Calculated properties

crystal & symmetry & system & theory & remark & result & experiment \\
\hline
CaCuSi$_{3}$ (calcium copper silicide) & I4mm, no. 107 & - & DFT-r2SCAN & - & resistivity times mean free path, ρλ (along c) 53.13 10⁻¹⁶ Ω m² & - \\
PtRuNi$_{2}$Si$_{2}$ (platinum ruthenium nickel silicide) & P4mm, no. 99 & - & DFT-r2SCAN & - & density 10.56 g/cm³; mean distance to the nearest neighbour 2.324 Å; lattice constant a 3.502 Å; lattice constant c 6.026 Å; mean distance from the Ru site to its 13 nearest neighbours 2.750 Å & - \\
YFCl$_{2}$ & P6$_{3}$/mmc, no. 194 & - & rVV10 & - & lowest optical phonon at the zone centre (negative if imaginary) 26.66 cm⁻¹ & - \\
Li2PbSe2 & P-3m1 & - & DFT-HSE06 & - & theoretical smallest direct gap 2.180 eV & - \\
KTaP$_{2}$ (potassium tantalum phosphide) & I-42d, no. 122 & - & DFT-PBEsol & without LO-TO splitting & highest zone-center phonon 485 cm⁻¹ & - \\
Al$_{3}$VO$_{4}$Cl$_{4}$ & Fmm2, no. 42 & - & rev-vdW-DF2+U & - & theoretical band gap 2.59 eV & - \\
TiNbAl$_{2}$ intermetallic & Fm-3m, no. 225 & - & DFT-PBEsol & doubtful: the cell is unstable against strain in DFT & elastic constant C11 30.27 GPa; elastic constant C12 186.9 GPa; elastic constant C44 51.70 GPa & - \\
ZrTa$_{2}$W$_{3}$ intermetallic & P2/m, no. 10 & - & MACE-MPA-0 (machine-learned potential) & without LO-TO splitting & highest zone-center phonon 187 cm⁻¹ & - \\
Cd2TeSe & P-4m2 & - & DFT (LDA) & - & bulk modulus 52 GPa & - \\
CaMnBrCl$_{5}$ & P1, no. 1 & - & DFT (LDA) & doubtful: it includes the strain energy of another functional's geometry & energy of mixing from CaMnCl6 and CaMnBr6 in the C2 structure -1.234 meV/atom & - \\
Mg2Zn3S4Te & R3m & +1.5% biaxial strain in the (0001) plane & DFT (LDA) & - & theoretical band gap 0.25 eV & - \\
TiMoSiC$_{3}$ & P3m1, no. 156 & - & DFT-HSE06 & - & formation energy 0.06 eV per atom & - \\
Sr2CdSb2 & Cmc21 & - & DFT-r2SCAN & - & formation energy -1.03 eV per atom & - \\
TaO (tantalum monoxide) & R-3m, no. 166 & - & TM & - & volume 11.0 Å³ per atom & TaO (Fm-3m): volume 10.81 Å³/atom (diffraction) \\
MgIn$_{2}$SnO$_{6}$ (magnesium indium tin oxide) & R3, no. 146 & -0.5% uniaxial strain along [1-100] & DFT-r2SCAN & - & lowest optical phonon at the zone centre (negative if imaginary) 139.3 cm⁻¹; mean electronic relative permittivity 4.009; long-wavelength refractive index (mean over directions) 2.002 & - \\
ordered Zn$_{2}$Sn$_{0.5}$Ge$_{0.5}$O$_{4}$ & C2/m, no. 12 & - & DFT-PBEsol & - & formation energy -1.50 eV per atom & - \\
Zn2CdHgS3Se & Amm2 & +2.25% biaxial strain in the (100) plane & revTPSS & - & theoretical smallest direct gap 0.497 eV & - \\
Mg$_{2}$NbAu$_{3}$ intermetallic & P4/mmm, no. 123 & - & DFT (LDA) & - & theoretical band gap 0.00 eV & - \\
B$_{4}$P$_{3}$Sb & Amm2, no. 38 & - & PBE0 & - & theoretical smallest direct gap 1.976 eV & - \\
ordered Ga$_{0.5}$Al$_{0.25}$In$_{0.25}$P & Amm2, no. 38 & - & DFT (LDA) & doubtful: it includes the strain energy of another functional's geometry & formation energy -0.38 eV per atom & - \\
ordered Cs$_{0.5}$Rb$_{0.5}$SnF$_{3}$ & Amm2, no. 38 & - & DFT-r2SCAN & - & theoretical smallest direct gap 3.040 eV & - \\
B$_{3}$N$_{2}$As & I-4m2, no. 119 & +2.25% uniaxial strain along [110] & DFT-PBEsol & without LO-TO splitting & highest zone-center phonon 978 cm⁻¹ & - \\
LaAg$_{3}$Si$_{2}$ (lanthanum silver silicide) & Cmmm, no. 65 & - & SOGGA & - & density of states within about 0.2 eV of the Fermi level 0.350 states/eV per atom & - \\
cubic perovskite strontium ferrate(IV) & Pm-3m, no. 221 & - & BEEF-vdW & - & magnetic moment 0.70 μB per atom & saturation moment per atom 0.7 μB (in a saturating field, 4 K, pulsed-field magnetization along [111]) \\